[DFT-PBEsol] PbSi3Ge4 (P3m1): elastic stiffness c33 = 129.7 GPa, elastic stiffness c44 = 30.46 GPa, polycrystalline Poisson's ratio ν (Hill average) = 0.283, longitudinal wave speed c_L in a polycrystal = 4.625 km s⁻¹, v_t (polycrystal) = 2.544 km s⁻¹, Θ_D (elastic) = 294.9 K
[AM05] MgSiO3 (C2/m): theoretical minimum direct energy gap = 4.910 eV; vs measured: MgSiO3 (enstatite, Pbca): band gap = 8.8 eV (300 K, normal-incidence specular reflectance)
[DFT (r2SCAN)] CsRbCaBr4 (I4mm): cell volume per atom = 40.4 Å^3/atom
[PET-OMAD-S (machine-learned potential)] MgV4GaC2 (P-6m2): formation energy per atom = -0.45 eV atom⁻¹
[N12] HfNiSi (P4/nmm): formation energy per atom = -1.04 eV atom⁻¹
[PBEsol+D3] CaMgSe2 (P4/mmm), -0.5% (100) biaxial strain: strain energy per atom = 0.451 meV per atom, avg. in-plane stress (+ = tension) = -0.632 GPa
[vdW-DF-cx] TiSn2S3Se3 (P3m1) (remark: doubtful: the gap is so narrow that the bands may be inverted): direction-averaged hole mass m_h (harmonic mean) = 0.153 mₑ
[hybrid DFT (HSE06)] ZnInPTe (R3m): largest normal-mode wavenumber at the simulation cell's Brillouin-zone center = 337.9 cm^-1
[DFT-PBEsol] NbOClBr2 (C2), [100] axis strained uniaxially by -0.8%: theoretical minimum direct energy gap = 1.937 eV
[DFT-PBEsol] GeO2 (Pbca): ε(0) = 13.1; vs measured: GeO2 (phase not stated): static permittivity = 7.44 (in the basal plane, 298 K, infrared)
[MACE-MPA-0 (machine-learned potential)] Ge3SnTe4 (R-3m): Hill shear modulus = 27.96 GPa, Young's modulus (Voigt–Reuss–Hill average) = 69.55 GPa, elastic stiffness c11 = 80.75 GPa, elastic stiffness c12 = 18.58 GPa, elastic stiffness c13 = 35.26 GPa, elastic stiffness c33 = 67.56 GPa; vs measured: Ge3SnTe4 (alloy, R3m): shear modulus = 16.5 GPa (resonant ultrasound spectroscopy at room temperature), Young's modulus = 42.9 GPa (resonant ultrasound spectroscopy at room temperature)
[DFT-PBEsol] MnCoNiTl (F-43m): N(E) within ~0.2 eV of E_F = 0.446 states/eV per atom, mean Fermi speed = 4.754 10⁵ m/s, DOS spin polarization near E_F = 3.49 %, Hill shear modulus = 54.92 GPa, Young's modulus (Voigt–Reuss–Hill average) = 147.9 GPa, elastic stiffness c11 = 196.5 GPa